Simulation summary

PdAg3 (P6_3/mmc) | M11-L | DOS near EF (about ±0.2 eV) 0.245 states/eV per atom
LaPdTe (P-6m2) | PET-OMat-S (machine-learned potential) | mean atomic volume 25.6 Å³ per atom
TaHfWMo (P4mm) | r2SCAN meta-GGA | ρ0λ within the basal plane 5.262 10⁻¹⁶ Ω m² | out-of-plane (c-axis) ρλ product 6.127 10⁻¹⁶ Ω m²
MgCN2 (R-3m), -2% uniaxial strain along [11-20] | HSE06+BSE | binding energy E_bind of the lowest momentum-direct exciton 1.581 eV | BSE refractive index at 589 nm 1.928
ScTiNi4Al2 (P4/mmm) | vdW-DF3-opt2 | DOS near EF (about ±0.2 eV) 0.666 states/eV per atom
TiWB2 (Amm2) | DFT (PBEsol) | DOS near EF (about ±0.2 eV) 0.215 states/eV per atom | Fermi-surface average of vF 4.627 10⁵ m/s | orientationally averaged unscreened plasma frequency 3.790 eV | orientationally averaged ρλ figure of merit 19.03 10⁻¹⁶ Ω m²
LaYO3 (P-3m1), 2 + 2 superlattice | PET-OMat-S (machine-learned potential) | mean atomic volume 15.2 Å³ per atom
HfSeH2 (Pmn21), +1% uniaxial strain along [100] | r2SCAN+SOC | calculated direct band gap 0.487 eV
CaCuO2 (P4/mmm), -0.75% uniaxial strain along [110] | PET-MAD-S 1.6 (machine-learned potential) (remark: without LO-TO splitting) | highest optical phonon frequency at Γ 606 1/cm [lab value: CaCuO2 (infinite-layer, P4/mmm): highest zone-centre phonon = 573 cm⁻¹ (film, 300 K, infrared reflectivity)]
LiHfPdIn (F-43m) | BLYP+SOC | calculated direct band gap 0.931 eV
Sc6AgAuIn4 (I4/mmm) | HSE06 hybrid DFT | calculated energy gap 0.00 eV
Cs2RbMg3H9 (R-3m) | HSE06 hybrid DFT | calculated energy gap 3.81 eV